First-principles data

rVV10 run on monoclinic HfPtSe2Te2 (Cm, monoclinic), nanosheet, 1L (remark: doubtful) finished: electron affinity (EA) = 4.83 eV
r2SCAN+rVV10 run on InGaTe2, Zn substituting for In in a sheet, 1 in 9 (remark: doubtful: it includes the strain energy of another functional's geometry) finished: energy of substitution = 0.86 eV
DFT (r2SCAN) run on SrPdAs (P63/mmc), (11-20) surface, 6.4 Å film finished: E_vac − EF = 3.50 eV
DFT (PBEsol) run on triclinic Cu4Ga3AlSe8 (P1, triclinic), neutral Se vacancy (VSe) (site 7 of 8), calculated in a cell of 32 atoms finished: average displacement of first-nearest-neighbor atoms away from the defect site = 0.064 Å, maximum host-atom displacement = 0.703 Å
DFT (r2SCAN) run on tetragonal RbNbAsO5Cl(100) surface (P4/nmm, tetragonal), 13.4 Å slab finished: electron affinity (EA) = 4.18 eV
r2SCAN+SOC run on orthorhombic Ba2CuGa7 (Cmm2, orthorhombic), In-for-Ga substitution (InGa) (site 2 of 5), substitution level 1/21 (remark: doubtful) finished: DOS near EF (about ±0.4 eV) = 0.331 states/eV per atom
DFT (PBEsol) run on monoclinic SrMgCuF8 (Cm, monoclinic) (remark: doubtful: the gap is so narrow that the bands may be inverted) finished: conduction-band effective mass = 4.11 m0
HSE06+D3(BJ) run on trigonal Zr3S2Se4 (P3m1, trigonal), P-for-S substitution (PS) (site 2 of 2), P doping level: 25% (remark: doubtful) finished: net magnetic moment of the simulation cell (spin only) = 0.125 Bohr magnetons, max. atomic spin moment ms = 0.038 Bohr magnetons
HISS run on rhombohedral Mg2Zn3SSe4(11-20) surface (R3m, rhombohedral), 8.0 Å slab (remark: doubtful: it includes the strain energy of another functional's geometry) finished: surface energy per unit area = 0.43 J m-2
PET-OMat-S (machine-learned potential) run on orthorhombic Hf5ZrAlAs2 (Amm2, orthorhombic) finished: transverse sound velocity vt of the polycrystalline aggregate = 2.322 km/s, Debye temperature derived from elastic moduli = 285.3 K
hybrid DFT (HSE06) run on orthorhombic LaTaN2O (Pmc21, orthorhombic) finished: calculated widest gap in the density of states around EF = 2.080 eV, calculated energy gap between occupied and unoccupied states = 2.080 eV [experimental value: LaTaN2O (alloy, C2/m): band gap = 1.9 eV (optical measurement)]
DFT (PBEsol) run on tetragonal SrSc4Ni5 (P4/mmm, tetragonal) (remark: without LO-TO splitting) finished: highest phonon wavenumber at q = 0 (without LO–TO splitting) = 303 1/cm
DFT (r2SCAN) run on tetragonal TaMoN (P4/nmm, tetragonal), Au-for-Mo substitution (AuMo), substitution level 1/8 finished: lattice parameter a = 3.049 Å, unit cell dimension c = 8.039 Å, average distance from the dopant site to its nearest neighbor = 2.535 Å, volume change per atom = 0.996 %
hybrid DFT (HSE06) run on orthorhombic perovskite NaCoF3(100) surface, 5.6 Å slab (remark: not the ground state) finished: surface energy per unit area = 0.49 J m-2
AM05 run on TaCo6Ga (P4/mmm) finished: DOS near EF (about ±0.4 eV) = 1.256 states/eV per atom, spin polarization near EF = -56.03 %, max. atomic spin moment ms = 1.491 Bohr magnetons
DFT (r2SCAN) run on monoclinic V2Se3 (P21/m, monoclinic) finished: lattice parameter a = 6.417 Å, cell length b = 3.358 Å, unit cell dimension c = 8.867 Å